Compound; Symmetry; Case; Theory; Remark; Result; measured
KBiHf2Se6; P4/mmm; -; DFT (r2SCAN); doubtful: it includes the strain energy of another functional's geometry; formation energy -1.0 eV per atom; -
TaWS3Se; P3m1; -; DFT (r2SCAN); -; density of states within about 0.2 eV of the Fermi level 0.405 states/eV per atom; -
Si6GeSn5; Cm; +2.25% shear deformation between [010] and [001]; DFT-PBEsol; -; "mean distance to the nearest neighbour 2.461 Å; shortest distance from Sn to its first shell of neighbours 2.569 Å; longest distance from Sn to its first shell of neighbours 2.834 Å"; -
YbPbTe2; R-3m; -; DFT-PBE; -; volume 34 Å³ per atom; -
ZrTiNbN3; I4mm; -0.5% (001) biaxial strain; DFT-PBE; -; "density of states within about 0.2 eV of the Fermi level 0.432 states/eV per atom; energy relative to the unstrained cell 1.151 meV/atom; mean in-plane stress, positive in tension -3.303 GPa"; -
rock-salt InAs; Fm-3m; -; DFT (r2SCAN); without LO-TO splitting; highest zone-center phonon frequency 112 cm⁻¹; InAs (F-43m): highest zone-centre phonon 214.8 cm⁻¹
SnSb2Te4; -; freestanding sheet, under an in-plane biaxial strain of +1.5%; DFT (r2SCAN); -; mean electron effective mass 0.11 electron masses; -
CsAuCuCl3; Ama2; +1.6% uniaxial strain along [100]; PET-MAD-S 1.6 (machine-learned potential); -; "energy relative to the unstrained cell 0.605 meV/atom; uniaxial stress, positive in tension 0.410 GPa"; -